First-principles data

We ran r2SCAN+D3(BJ) on orthorhombic AuI (Cmcm) and found that its volume per atom is 34 Å3/atom. In the lab, AuI (P42/ncm) shows a volume of 32.48 Å³/atom (diffraction).

We ran PET-OMat-S (machine-learned potential) on Cr5W4 (P-3m1) and found that its Hill-averaged shear modulus G_H is 119.4 GPa, its E_VRH is 310.4 GPa, its elastic stiffness constant C11 is 412.7 GPa, its elastic stiffness constant C12 is 174.4 GPa, its elastic stiffness constant C13 is 188.9 GPa and its elastic stiffness constant C33 is 399.1 GPa.

We ran HSE12s on orthorhombic SnAlCuSc (Pmmm) and found that its bulk modulus B is 86 GPa.

We ran r2SCAN on KIn2TiCl6 (R3) (-3% uniaxial strain along [1-100]) and found that its calculated bandgap is 0.0 eV.